Computed values

## trigonal TiSn4S4Se6 in P3m1, +2.25% biaxial strain in the (0001) plane
rVV10 results
mean atomic volume: 25.4 Å³/atom

## tetragonal lead cadmium sulfide Pb4CdS5 in I4
MACE-MPA-0 (machine-learned potential) results
mean atomic volume: 26.2 Å³/atom

## tetragonal Nb2ZrCN2 in I4/mmm
MACE-MPA-0 (machine-learned potential) results
mean atomic volume: 11.7 Å³/atom

## hexagonal diyttrium carbide in P63/mmc
SOGGA results
mean atomic volume: 22.5 Å³/atom
measured: Y2C (R-3m): volume 22.71 Å³/atom (diffraction)

## monoclinic tin silicide SnSi7 in Cm, -1.6% biaxial strain in the (001) plane
r²SCAN results
mean atomic volume: 21.3 Å³/atom

## rhombohedral Sr-Cu-Zn compound Sr2CuZn in R3m
PET-OMat-S (machine-learned potential) results
mean atomic volume: 32.7 Å³/atom

## Si2GeSn in Cm, -0.5% uniaxial strain along [010]
HSE results
mean atomic volume: 24.9 Å³/atom

## Ba2SrSiCl2 in Immm
HSE results
mean atomic volume: 35.3 Å³/atom

## Ga3AlAsSb3 in P3m1, -1% uniaxial strain along [11-20]
DFT-LDA results
mean atomic volume: 26.4 Å³/atom

## rhombohedral cesium sodium lanthanum iodide CsNa2LaI6 in R3
WC results
mean atomic volume: 43.5 Å³/atom

## L1₁-ordered CuPt, at 6 GPa
TPSS results
mean atomic volume: 13.3 Å³/atom

## hexagonal molybdenum phosphide in P-6m2, -1% biaxial strain in the (11-20) plane
r²SCAN results
mean atomic volume: 14.2 Å³/atom
measured: unstrained MoP (P-6m2): volume 14.35 Å³/atom (diffraction)

## rhombohedral cadmium mercury sulfide CdHg6S7 in R3m
r²SCAN results
mean atomic volume: 26.0 Å³/atom

## hexagonal Hf-Ni-Ga compound Hf6NiGa2 in P-62m
r²SCAN results
mean atomic volume: 19.2 Å³/atom

## monoclinic W-Nb compound WNb4 in C2/m
vdW-DF2 results
mean atomic volume: 18.7 Å³/atom

## half-Heusler ZrPdGe in F-43m
GGA-PBEsol results
mean atomic volume: 18.8 Å³/atom

## CsTiO6Cl in P312, -1.2% biaxial strain in the (0001) plane
PET-OMAD-S (machine-learned potential) results
mean atomic volume: 14.9 Å³/atom

## cubic yttrium gallium nitride Y3GaN in Pm-3m
SCAN results
mean atomic volume: 21.1 Å³/atom

## monoclinic SnCdLi2Se2Te2 in C2
r2SCAN+rVV10 results
mean atomic volume: 28.8 Å³/atom

## orthorhombic Ta-Ti-Co compound Ta3TiCo2 in Fmm2
GGA-PBEsol results
mean atomic volume: 14.8 Å³/atom

## BaO4 in C2/c
vdW-DF2 results
mean atomic volume: 15.2 Å³/atom

## tetragonal InTlSeCl6 in I-4
TM results
mean atomic volume: 25.6 Å³/atom

## tetragonal ZnSr2S2F2 in P-4m2
SevenNet-l3i5 (machine-learned potential) results
mean atomic volume: 19.6 Å³/atom

## hexagonal zirconium platinum aluminum germanide Zr3PtAl3Ge2 in P-62m
AM05 results
mean atomic volume: 17.2 Å³/atom